formula  space group  functional  remark  result  experimental value
V5O11  P-1  r2SCAN+U  -  maximum local magnetic moment 1.43 Bohr magnetons; μ_0M_s 0.17 T; magnetic energy difference ΔE = E_other − EFM (lowest-energy other order) 3 meV per magnetic atom  -
Rh11Pt7B2  Pm  r²SCAN  -  maximum local magnetic moment 0.43 Bohr magnetons; μ_0M_s 0.00 T; magnitude of the spin polarisation P at the Fermi energy 0.0 %; magnetic energy difference ΔE = E_other − EFM (lowest-energy other order) -1 meV per magnetic atom  -
Lu5IrSb2  I4/mcm  r²SCAN  -  maximum local magnetic moment 0.21 Bohr magnetons; μ_0M_s 0.00 T; magnitude of the spin polarisation P at the Fermi energy 0.0 %; magnetic energy difference ΔE = E_other − EFM (lowest-energy other order) -19 meV per magnetic atom  -
Nd2FeAlO6  P2_1/c  r2SCAN+U  4f moments left out  maximum local magnetic moment 4.00 Bohr magnetons; μ_0M_s 0.00 T; magnetic energy difference ΔE = E_other − EFM (lowest-energy other order) -10 meV per magnetic atom  -
Gd2CO  I4_1/amd  PBE  -  maximum local magnetic moment 6.86 Bohr magnetons; μ_0M_s 2.54 T; magnitude of the spin polarisation P at the Fermi energy 50 %; magnetic energy difference ΔE = E_other − EFM (lowest-energy other order) 1 meV per magnetic atom  -
Rb2FeCrBr6  Cc  r2SCAN+U+rVV10  -  maximum local magnetic moment 3.57 Bohr magnetons; μ_0M_s 0.00 T; magnetic energy difference ΔE = E_other − EFM (lowest-energy other order) -17 meV per magnetic atom  -
RbFe(O2)(S2O6)  P2/m  HSE06  -  maximum local magnetic moment 3.54 Bohr magnetons; μ_0M_s 0.32 T; magnetic energy difference ΔE = E_other − EFM (lowest-energy other order) 337 meV per magnetic atom  -
NaNi2O4  R-3m  r²SCAN  -  maximum local magnetic moment 1.61 Bohr magnetons; μ_0M_s 0.00 T; magnetic energy difference ΔE = E_other − EFM (lowest-energy other order) -8 meV per magnetic atom  -
Na3Li2Mn6P6  Cmm2  r²SCAN  -  maximum local magnetic moment 3.56 Bohr magnetons; μ_0M_s 0.00 T; magnitude of the spin polarisation P at the Fermi energy 0.0 %; magnetic energy difference ΔE = E_other − EFM (lowest-energy other order) -477 meV per magnetic atom  -
CuCo4FeS6  C222  r²SCAN  -  maximum local magnetic moment 3.41 Bohr magnetons; μ_0M_s 0.00 T; magnetic energy difference ΔE = E_other − EFM (lowest-energy other order) -225 meV per magnetic atom  -
LiMnVO4  Cmcm  r2SCAN+rVV10  -  maximum local magnetic moment 4.04 Bohr magnetons; μ_0M_s 0.00 T; magnetic energy difference ΔE = E_other − EFM (lowest-energy other order) -19 meV per magnetic atom  -
K2NiFeO4  I-4  r²SCAN  -  maximum local magnetic moment 3.40 Bohr magnetons; μ_0M_s 0.19 T; magnetic energy difference ΔE = E_other − EFM (lowest-energy other order) -415.3 meV per magnetic atom  -
Mn2SbN3  Cmc2_1  r2SCAN+rVV10  -  maximum local magnetic moment 3.77 Bohr magnetons; μ_0M_s 0.00 T; magnetic energy difference ΔE = E_other − EFM (lowest-energy other order) -241 meV per magnetic atom  -
CoF2  I-42d  r2SCAN+U  -  maximum local magnetic moment 2.53 Bohr magnetons; μ_0M_s 0.00 T; magnetic energy difference ΔE = E_other − EFM (lowest-energy other order) -23 meV per magnetic atom  CoF2 (P42/mnm): ordered moment 2.57 μB (for Co, at a low temperature)
Ba2Gd2Sn3Te8  P2  r2SCAN+rVV10  -  maximum local magnetic moment 7.05 Bohr magnetons; μ_0M_s 0.00 T; magnetic energy difference ΔE = E_other − EFM (lowest-energy other order) -5 meV per magnetic atom  -
Li3Cu2Cr5Se10  R3m  r2SCAN+rVV10  the magnetic order is undecided  maximum local magnetic moment 3.02 Bohr magnetons; μ_0M_s 0.47 T; magnitude of the spin polarisation P at the Fermi energy 90 %; magnetic energy difference ΔE = E_other − EFM (lowest-energy other order) 0.0 meV per magnetic atom  -
rocksalt CrS  -  r²SCAN  -  maximum local magnetic moment 3.46 Bohr magnetons; μ_0M_s 0.00 T; magnitude of the spin polarisation P at the Fermi energy 0.0 %; magnetic energy difference ΔE = E_other − EFM (lowest-energy other order) -72 meV per magnetic atom  CrS (monoclinic, C2/c): ordered moment 3.4 μB (for Cr, neutron diffraction)
Mn4FeIr3N  P4/mmm  r²SCAN  -  maximum local magnetic moment 3.06 Bohr magnetons; μ_0M_s 0.31 T; magnitude of the spin polarisation P at the Fermi energy 8 %; magnetic energy difference ΔE = E_other − EFM (lowest-energy other order) -280 meV per magnetic atom  -
NaBaGdWO6  F-43m  r²SCAN  -  maximum local magnetic moment 6.83 Bohr magnetons; μ_0M_s 0.56 T; magnetic energy difference ΔE = E_other − EFM (lowest-energy other order) 0.0 meV per magnetic atom  -
Li2Ni3Fe2O7  Cm  r2SCAN+U  -  maximum local magnetic moment 3.94 Bohr magnetons; μ_0M_s 0.00 T; magnetic energy difference ΔE = E_other − EFM (lowest-energy other order) -119 meV per magnetic atom  -
HfFeRu4Ge2  I4_1/amd  PBE  -  maximum local magnetic moment 3.04 Bohr magnetons; μ_0M_s 0.41 T; magnitude of the spin polarisation P at the Fermi energy 76 %; magnetic energy difference ΔE = E_other − EFM (lowest-energy other order) 48 meV per magnetic atom  -
Cs2MoO(P2O7)  Pba2  r2SCAN+U  the magnetic order is undecided  maximum local magnetic moment 0.86 Bohr magnetons; μ_0M_s 0.10 T; magnetic energy difference ΔE = E_other − EFM (lowest-energy other order) -0.5 meV per magnetic atom  -
ordered W0.5Mo0.5Cl3  Fm-3m  r2SCAN+rVV10  -  maximum local magnetic moment 1.86 Bohr magnetons; μ_0M_s 0.00 T  -
La2Cu2O5  Pbam  r²SCAN  -  maximum local magnetic moment 0.51 Bohr magnetons  -
double perovskite Ca2CoTeO6  -  r2SCAN+rVV10  -  maximum local magnetic moment 2.54 Bohr magnetons; μ_0M_s 0.00 T; magnetic energy difference ΔE = E_other − EFM (lowest-energy other order) -17 meV per magnetic atom  ordered moment 2.37 μB (for Co, 2.2 K, neutron powder diffraction)
LiFe2F6  P2  r2SCAN+U  -  maximum local magnetic moment 4.07 Bohr magnetons; μ_0M_s 0.58 T; magnetic energy difference ΔE = E_other − EFM (lowest-energy other order) -25 meV per magnetic atom  -
CeCo4Ga  P-6m2  r²SCAN  -  maximum local magnetic moment 1.66 Bohr magnetons; μ_0M_s 0.62 T; magnitude of the spin polarisation P at the Fermi energy 28 %  CeCo4Ga (alloy, P6/mmm): saturation moment per atom 0.3667 μB (4 K, magnetisation to 9 T)
KGdF4  P4/mmm  r²SCAN  -  maximum local magnetic moment 6.88 Bohr magnetons; μ_0M_s 0.87 T; magnetic energy difference ΔE = E_other − EFM (lowest-energy other order) 0.0 meV per magnetic atom  -
TiNb3S6  P6322  r²SCAN  -  maximum local magnetic moment 0.77 Bohr magnetons; μ_0M_s 0.00 T; magnitude of the spin polarisation P at the Fermi energy 0.0 %; magnetic energy difference ΔE = E_other − EFM (lowest-energy other order) -80.9 meV per magnetic atom  -
Sr2FeNbO6  Fm-3m  r²SCAN  -  maximum local magnetic moment 3.92 Bohr magnetons; μ_0M_s 0.00 T; magnetic energy difference ΔE = E_other − EFM (lowest-energy other order) -37 meV per magnetic atom  -
TmMn2Ge2  I4/mmm  r²SCAN  4f moments left out  maximum local magnetic moment 3.46 Bohr magnetons; μ_0M_s 0.00 T; magnitude of the spin polarisation P at the Fermi energy 0.0 %; magnetic energy difference ΔE = E_other − EFM (lowest-energy other order) -46 meV per magnetic atom  ordered moment 6.63 μB (polycrystal, for Tm, 2 K, neutron powder diffraction)
LiV4O5  Immm  r²SCAN  -  maximum local magnetic moment 1.88 Bohr magnetons; μ_0M_s 0.00 T; magnitude of the spin polarisation P at the Fermi energy 0.0 %; magnetic energy difference ΔE = E_other − EFM (lowest-energy other order) -320.2 meV per magnetic atom  -